r2SCAN+rVV10 run on KCuZrTeS₂ (space group Cmcm, orthorhombic) finished: electronic DOS at the Fermi energy = 0.058 per eV per atom
DFT (r2SCAN) run on U₂Ru₃Si₅ (space group C2/c, monoclinic) finished: N(E_F) with SOC = 0.60 per eV per atom
DFT (r2SCAN) run on Pd₄Pt₂Ag (space group R3̄m, rhombohedral) finished: unscreened Drude plasma frequency ħω_p = 6.34 eV, smallest eigenvalue of the unscreened plasma frequency tensor = 5.14 eV, Q_LSP (−ε′/ε″) at 633 nm = 0.89, solar absorptance of an opaque sample = 25 %, T_lum (film thickness 10 nm) = 23 %, width of the hyperbolic region = 0.00 eV
DFT (r2SCAN) run on Mg₂Sc₃CrS₈ (space group R3̄m, rhombohedral) finished: hole effective mass in the ab plane = 1.0 m_e, m_h* (∥ c) = 4.3 m_e
r2SCAN+rVV10 run on CsAmTe₂ (space group R3̄m, rhombohedral) finished: free-carrier plasma frequency = 1.61 eV, RMS Fermi velocity = 2.28 ×10⁵ m/s, ρλ = 48.5 ×10⁻¹⁶ Ω m², lowest Drude plasma frequency = 0.54 eV, largest principal plasma frequency = 1.93 eV, resistivity scaling figure of merit ρλ for the best axis = 34.9 ×10⁻¹⁶ Ω m²
DFT (r2SCAN) run on La3Y3Al22 (space group Cm) finished: per-atom electron population of the occupied La(5d) states = 2.6, barycentre of the filled part of the La 5d band referenced to the Fermi energy = -2.61 eV, per-atom electron population of the occupied La(4f) states = 0.2, barycentre of the filled part of the La 4f band referenced to the Fermi energy = -1.50 eV, per-atom electron population of the occupied Y(4d) states = 2.2, barycentre of the filled part of the Y 4d band referenced to the Fermi energy = -2.23 eV
r2SCAN+rVV10 run on C22H19NOSe (space group P1) finished: shortest C–H distance = 1.08 Å, shortest C–O distance = 1.23 Å, shortest C–N distance = 1.32 Å, nearest-neighbour spacing d(C–C) = 1.39 Å, shortest C–Se distance = 1.82 Å
DFT (r2SCAN) run on Na₃Gd(BO₃)₂ (space group P2₁/c, monoclinic) finished: V/N = 11.8 Å3/atom; vs observed: volume = 12.04 Å³/atom (293 K, diffraction)
DFT (r2SCAN) run on ZrNi₄As₂ (space group P4₂/mnm, tetragonal) finished: PDOS(E_F) of zirconium 4d orbitals per eV per atom of Zr = 0.95, PDOS(E_F) of nickel 3d orbitals per eV per atom of Ni = 0.84, PDOS(E_F) of arsenic 4s orbitals per eV per atom of As = 0.031, PDOS(E_F) of arsenic 4p orbitals per eV per atom of As = 0.28
r2SCAN+rVV10 run on C₁₆H₉ClO₄ (space group P1̄, triclinic) finished: average C Bader charge = 0.26 e, average H Bader charge = 0.09 e, average O Bader charge = -1.20 e, average Cl Bader charge = -0.24 e
DFT (r2SCAN) run on EuMoON₂ (space group P1, triclinic) finished: formation energy = -1.55 eV atom⁻¹
DFT (r2SCAN) run on SrNiGa4 (space group Cmcm) finished: shear modulus μ = 44.6 GPa, tensile modulus = 109 GPa, Poisson ratio = 0.23, ρ = 6.39 g cm⁻³, B = 66.1 GPa, A_U = 0.22
r2SCAN+U run on AgCu2GeF8 (space group P-1) finished: Cu magnetic moment = 0.41 Bohr magnetons
DFT (r2SCAN) run on Ca₃Au₂Sn₂ (space group C2/m, monoclinic) finished: calculated band gap E_g = 0.00 eV
DFT (r2SCAN) run on BaCa₆ (space group C2/m, monoclinic) finished: bulk modulus K = 15 GPa
DFT (r2SCAN) run on LaCoAl5 (space group P4/mmm) (remark: metallic, and in good metals electrons carry most of the heat) finished: electron thermal conductivity k_e at 300 K (WF law) = 54 W/(m K), B/G = 1.30, compressional wave velocity = 6.48 km s⁻¹, v_t = 3.99 km s⁻¹, Debye-averaged speed of sound = 4.41 km s⁻¹, Debye temperature θ_D = 496 K, minimum lattice thermal conductivity κ_min = 1.2 W/(m K)
DFT (r2SCAN) run on Pt2B (space group Fm-3m) finished: electronic DOS at the Fermi energy = 0.24 per eV per atom
r2SCAN+rVV10 run on SrBi2Te4 (space group R-3m) finished: conduction-band effective mass = 0.21 m_e
DFT (r2SCAN) run on Y₆Mg₅Ge (space group Cmmm, orthorhombic) finished: electronic DOS at the Fermi energy = 0.87 per eV per atom
DFT (r2SCAN) run on CuAmSe₂ (space group P3m1, trigonal) finished: PDOS(E_F) of copper 3d orbitals per eV per atom of Cu = 0.18, PDOS(E_F) of americium 6d orbitals per eV per atom of Am = 0.13, PDOS(E_F) of americium 5f orbitals per eV per atom of Am = 1.81, PDOS(E_F) of selenium 4p orbitals per eV per atom of Se = 0.33
DFT (r2SCAN) run on YbPdIn₄ (space group Cmcm, orthorhombic) finished: interband ε_2 at 3 eV = 11, interband ε_2 at 5 eV = 4.4
hybrid DFT (HSE06) run on Fe₂NiPt (space group I4̄m2, tetragonal) finished: calculated band gap E_g = 0.00 eV
DFT (r2SCAN) run on Pr5Sn3 (space group P63/mcm) finished: formation energy = -0.81 eV atom⁻¹
r2SCAN+U run on Mn₃Fe₂Sn(PO₄)₆ (space group P1, triclinic) finished: shortest P–O distance = 1.48 Å, shortest Mn–O distance = 1.85 Å, shortest Sn–O distance = 1.99 Å, shortest Fe–O distance = 2.04 Å
r2SCAN+rVV10 run on MnTe2 (space group R-3m) finished: interband ε_2 at 3 eV = 9.1, interband ε_2 at 5 eV = 7.4
DFT (r2SCAN) run on HfZrRu₂ (space group Fm3̄m, cubic) finished: formation energy = -0.79 eV atom⁻¹
DFT (r2SCAN) run on La₂Ir₂CuSi₃ (space group Amm2, orthorhombic) finished: ρλ product along the least favorable axis = 29.7 ×10⁻¹⁶ Ω m²
DFT (r2SCAN) run on Ca₃PtAg₂ (space group Cmmm, orthorhombic) (remark: metallic, and in good metals electrons carry most of the heat) finished: B/G = 2.30, compressional wave velocity = 3.52 km s⁻¹, v_t = 1.85 km s⁻¹, Debye-averaged speed of sound = 2.06 km s⁻¹, Debye temperature θ_D = 215 K, minimum lattice thermal conductivity κ_min = 0.49 W/(m K)
DFT (r2SCAN) run on LaIrSn (space group Pnma) finished: ρλ product along the least favorable axis = 28.8 ×10⁻¹⁶ Ω m²
DFT (r2SCAN) run on BBO (space group Imma, orthorhombic) finished: B NQCC (absolute value) = 0.376 MHz, B NQR frequency ν_NQR (highest line) = 0.188 MHz
DFT (r2SCAN) run on Ta₅Ru₆Rh (space group Immm, orthorhombic) finished: free-carrier plasma frequency = 3.08 eV, RMS Fermi velocity = 3.37 ×10⁵ m/s, ρλ = 19.4 ×10⁻¹⁶ Ω m², lowest Drude plasma frequency = 2.58 eV, largest principal plasma frequency = 3.79 eV, resistivity scaling figure of merit ρλ for the best axis = 14.0 ×10⁻¹⁶ Ω m²
r2SCAN+rVV10 run on KMnAs (space group P4/nmm, tetragonal) finished: V/N = 24.2 Å3/atom